DFT results

compound	symmetry	system	theory	remark	result	measured
Ge2SbAlSe5	P3m1	-0.8% biaxial strain in the (0001) plane	HSE06@PBE	-	theoretical E$_{g}$ 0.5 eV	-
V5C2N3	R-3m	on the lattice of Nb5C2N3	DFT-PBE	-	net magnetization 0.4 μB per atom	-
ordered GaP$_{0.5}$As$_{0.5}$	P3m1	-	PET-OMAD-S (machine-learned potential)	-	elastic stiffness coefficient c$_{44}$ 32.77 GPa; ν$_{VRH}$ 0.260; empirical-model Hv 6.061 GPa; longitudinal sound speed in the polycrystalline material 5.093 km/s; transverse wave speed c$_{T}$ in a polycrystalline solid 2.902 km/s; Debye temperature from elastic constants 346.0 K	-
alpha-aluminium	-	-	DFT-PBEsol	-	transverse wave speed c$_{T}$ in a polycrystalline solid 3.355 km/s; Debye temperature from elastic constants 443.1 K	transverse speed of sound = 3.04 km/s (polycrystal, 295 K), Debye temperature = 398 K (calorimetric, fitted to heat capacity curve)
GaAlO3	Cm	+2% biaxial strain in the (001) plane	DFT-PBEsol	-	distance from O to its farthest first-shell neighbor 2.109 Å; strain along the (001) plane normal -1.093 %	-
YInAl2As4	P4/mmm	-	DFT-r2SCAN	-	cell volume per atom 21 Å^3/atom	-
MgCu$_{2}$	I4/mmm	-	DFT-r2SCAN	doubtful: it includes the strain energy of another functional's geometry	formation enthalpy 0.0 eV atom⁻¹	MgCu2 (Fd-3m): formation enthalpy = -34.79 kJ/mol (powder, solution calorimetry in liquid aluminium)
NbZrC$_{2}$	P4/mmm	-	DFT-PBE	-	cell volume per atom 12 Å^3/atom	-
Ge$_{2}$SiN$_{4}$	I$\bar{4}$2d	-2.25% (100) biaxial strain, out-of-plane dimension fixed	PET-OMAD-S (machine-learned potential)	-	total energy per atom referenced to zero strain 16.73 meV/atom; mean biaxial stress (tension positive) -11.32 GPa	-
La3Sc	Imm2	+2.4% uniaxial strain along [010], other dimensions held	BLYP	-	mean Fermi speed 1.825 10⁵ m/s; total energy per atom referenced to zero strain 3.241 meV/atom; uniaxial stress (+ tensile, − compressive) 1.284 GPa	-
anatase-type zirconium(IV) oxide	-	-	DFT-PBE	-	theoretical direct band gap 4.017 eV	ZrO2 (monoclinic, P21/c): smallest direct gap = 5.3 eV (electron energy loss spectroscopy)
MnS	Cmc21	-	DFT-r2SCAN	-	cell volume per atom 21 Å^3/atom	MnS (F-43m): volume = 21.95 Å³/atom (diffraction)